Sc2(SeO3)2(SeO4) (P21/c): theory against experiment

Volume. Calculations give 14.42 Å³/atom with r2SCAN+rVV10, 14.74 Å³/atom with r2SCAN meta-GGA and 14.65 Å³/atom with r2SCANh. Experiment gives 14.50 Å³/atom (298 K, diffraction).